Computed values

## CaF6Hf (Fm-3m)
DFT (r2SCAN) results
theoretical smallest direct band-gap energy Eg,dir: 8.25 eV

## Co3FeP2 (Pmn2_1)
DFT (r2SCAN) results
largest atomic magnetic moment: 2.30 μ_B
saturation magnetization: 0.00 T
abs((N_↑ − N_↓)/(N_↑ + N_↓)) at EF: 0.0 %
magnetic energy difference ΔE = E_other − EFM (lowest-energy other order): -36 meV per magnetic atom

## Cd2GeS4 (Fd-3m)
hybrid DFT (HSE06) results
theoretical band-gap energy: 0.71 eV

## EuPt5 (P6/mmm)
DFT (r2SCAN) results
mean atomic volume: 18.4 Å³/atom

## F2GaHO (C2/c)
r2SCAN+rVV10 results
shear modulus: 61 GPa
elastic modulus (E): 147 GPa

## AgF4Mn (P-1)
r2SCAN+rVV10 results
mass density: 5.34 g/cc
cohesive energy per atom: 3.99 eV per atom

## Ca5Ti5Ge2F38 (P-1)
a learned potential, on a structure that the potential relaxed and DFT didn't results
MLIP-relaxed volume (no DFT relaxation): 15.24 Å³/atom
MLFF formation energy E_form of the MLFF-optimised structure without DFT re-optimisation: -3.590 eV per atom
machine-learned force field energy above the hull of competing phases (MLFF-optimised geometry, not optimised by DFT): -2 meV per atom

## cubic In2S4Zn
r2SCANh results
E_f: -0.86 eV per atom

## BeC2MgSi (P2/m)
HSEsol results
mean atomic volume: 9.3 Å³/atom

## CaPtSr (F-43m)
DFT (PBE) results
mass density: 5.73 g/cc
decomposition energy ΔEd (compound minus competing phases): 50 meV per atom
cohesive energy per atom: 3.71 eV per atom
total density of states (TDOS) at EF: 0.21 per eV per atom

## LaPb2Rh (Cmcm)
DFT (r2SCAN) results
mean atomic volume: 25.3 Å³/atom

## Au2BaSb2Yb2 (Immm), spin polarization neglected
DFT (PBE) results
theoretical band-gap energy: 0.00 eV

## CeCuNSe (P4/nmm)
hybrid DFT (HSE06) results
theoretical band-gap energy: 1.23 eV

## F6ScZr (R-3m)
DFT (r2SCAN) results
E_f: -3.93 eV per atom

## BBaCuS3 (C2/m)
DFT (r2SCAN) results
mean atomic volume: 22.9 Å³/atom

## NaPSn (P6_3mc)
rev-vdW-DF2 results
mass density: 3.74 g/cc
decomposition energy ΔEd (compound minus competing phases): -40 meV per atom

## Ag2ZnO2 (C2/c)
DFT (r2SCAN) results
magnetization M: 0.00 μB/atom

## Be2FK3P2 (I4/mmm)
r2SCAN+rVV10 results
mean atomic volume: 19.6 Å³/atom

## Ba5Fe2O6Po2 (I4/mmm)
DFT (r2SCAN) results
E_f: -2.25 eV per atom

## As2BeFeV2 (P-4m2)
r2SCAN+rVV10 results
magnetization M: 0.16 μB/atom

## CuNiTi4 (P4/mmm)
DFT (r2SCAN) results
bulk modulus B0: 142 GPa

## Mg3Ni4O8 (C2/m)
r2SCAN+U results
mass density: 5.02 g/cc
decomposition energy ΔEd (compound minus competing phases): -7 meV per atom

## SrCaMgAg (F-43m)
DFT (r2SCAN) results
E_f: -0.09 eV per atom

## HP2O2F3 (P-1)
r2SCAN+D4 results
E_f: -2.00 eV per atom

## Fe2O6ThU (Pmc2_1)
r2SCAN+U results
mean atomic volume: 12.4 Å³/atom

## Be2CaIr4Zn2 (I4/mmm)
DFT (r2SCAN) results
magnetization M: 0.00 μB/atom

## Ti2ZnH2 (I4/mmm)
r2SCAN+D3 results
mass density: 5.33 g/cc
decomposition energy ΔEd (compound minus competing phases): 41 meV per atom
total density of states (TDOS) at EF: 0.56 per eV per atom

## HfO3Yb (Pnma)
DFT (r2SCAN) results
theoretical smallest direct band-gap energy Eg,dir: 0.76 eV

## FeMn5Si2 (P-4m2)
DFT (r2SCAN) results
magnetization M: 0.18 μB/atom

## Ni2P (P-62m)
DFT (PBE) results
mean atomic volume: 11.2 Å³/atom
experiment: volume 11.17 Å³/atom (diffraction)

## ILi (Fm-3m)
DFT (PBE) results
bulk modulus B0: 20 GPa
experiment: bulk modulus 17.2 GPa (rocksalt, 298 K, isothermal, from compiled compressibilities)

## Au2GdSi2 (I4/mmm)
DFT (r2SCAN) results
mean atomic volume: 18.5 Å³/atom
experiment: volume 18.30 Å³/atom (diffraction)